First-principles data

1. thortveitite-type cadmium pyrovanadate: PBEsol0 calculated band gap 4.6 eV
2. orthorhombic ZnSb in Pbca, (010) surface, 11.7 Å film: HSE06@PBE (remark: doubtful) calculated band gap 0.8 eV; vs experiment: bulk ZnSb (Pbca): band gap = 0.5 eV (298 K)
3. (0001)-oriented dhcp palladium surface in P63/mmc, hexagonal, 11.3 Å film: r2SCAN+rVV10 calculated band gap 0.0 eV; vs experiment: bulk Pd (phase not stated): band gap = 0 eV (a metal, no gap)
4. PbZnO2 in P4mm, sheet, 1 layer: r²SCAN calculated band gap 2.1 eV
5. (10-10)-oriented wurtzite magnesium selenide surface in P63mc, hexagonal, 18.3 Å film: GGA-PBEsol calculated band gap 2.5 eV; vs experiment: bulk MgSe (zinc blende, F-43m): band gap = 4.05 eV (300 K)
6. Ga2AsSb, (11-20) film, about 8 Å thick ({110} on the underlying cubic axes), with P for the outermost As: HSEsol calculated band gap 1.4 eV
7. ScAl3N4 in Cm, (010) surface, 8.0 Å film: GGA-PBEsol calculated band gap 2.5 eV
8. (100)-oriented tetragonal NiCuAl surface in I4mm, tetragonal, 5.8 Å film: GGA-PBEsol calculated band gap 0.0 eV
9. MgGeN2 in P3m1, (11-20) surface, 4.8 Å film: PBE+D3 calculated band gap 0.8 eV; vs experiment: MgGeN2 (Pna21): band gap = 4.28 eV (film, optical transmittance)
10. monoclinic Hf2ZrTiS8 in P2/m, monoclinic, 2D slab, 2 layers: HSE calculated band gap 1.5 eV
11. triclinic SnGe2SiO8 in P-1, triclinic: HSE06@PBE calculated band gap 3.7 eV
12. cubic ordered InSb0.75P0.25 in P-43m, cubic: WC calculated band gap 0.0 eV
13. (11-20)-oriented rhombohedral ordered AlP0.5As0.5 surface in R3m, rhombohedral, 11.8 Å film: PBE0@PBE calculated band gap 2.4 eV
14. Sr2CoReO6 in I4/m, (100) surface, 11.2 Å film: GGA-PBE (remark: not the ground state) calculated band gap 0.0 eV
15. cubic MgZnAl4O8 in F-43m, cubic: HSE06+D3(BJ) calculated band gap 6.3 eV
16. rhombohedral Sb2SSeTe in R3m, rhombohedral, 2D slab, 2 layers: HSE06@PBE calculated band gap 0.6 eV
17. ZnSiN2 in P3m1: HSE06@PBE calculated band gap 2.2 eV
18. rhombohedral Bi2SSe2 in R-3m, rhombohedral, 2D slab, 1 layer: PBE+D3 calculated band gap 0.9 eV
19. (11-20)-oriented trigonal Li2F surface in P-3m1, trigonal, 4.3 Å film: RPBE calculated band gap 0.0 eV
20. rhombohedral Cd8Te3SSe4 in R3m, rhombohedral: PBE0@PBE calculated band gap 1.8 eV
21. trigonal ordered GaSe0.5S0.5 in P3m1, trigonal, 2D slab, 3 layers: DFT-LDA calculated band gap 1.1 eV
22. MnZnCl4, sheet: DFT-LDA calculated band gap 1.3 eV
23. tetragonal bismuth oxyselenide (Bi2O2Se) in I4/mmm, tetragonal, (101) slab, 3.7 Å film: HSE06@PBE calculated band gap 2.4 eV
24. SnPtS2Se2, 2D slab: rev-vdW-DF2 calculated band gap 0.8 eV
25. orthorhombic ordered Hf0.5Ti0.5Te5 in Amm2, orthorhombic: PBE+D3(BJ) calculated band gap 0.0 eV
26. WN in P63/mmc, (10-10) surface, 7.3 Å film: GGA-PBEsol calculated band gap 0.0 eV
27. hexagonal tungsten monocarbide (WC) in P63/mmc, hexagonal, (10-10) slab, 12.6 Å film: WC calculated band gap 0.0 eV; vs experiment: bulk WC (P-6m2): band gap = 0 eV (a metal, no gap)
28. tetragonal zircon bismuth vanadium tetraoxide in I41/amd, tetragonal: SCAN calculated band gap 2.9 eV
29. (100)-oriented orthorhombic MgCoO2 surface in Pmn21, orthorhombic, 6.6 Å film: PBE0 (remark: not the ground state) calculated band gap 3.7 eV
30. tetragonal calcium metatantalate (CaTa2O6) in P42/mnm, tetragonal, (100) slab, 7.4 Å film: GGA-PBE calculated band gap 3.2 eV; vs experiment: bulk CaTa2O6 (phase not stated): band gap = 4.0 eV
31. monoclinic germanium monophosphide (GeP) in C2/m, monoclinic: PBE+D3(BJ) calculated band gap 0.3 eV; vs experiment: band gap = 0.9 eV
32. In2AlP2Sb in Imm2, (010) surface, 6.3 Å film: PW91 calculated band gap 0.0 eV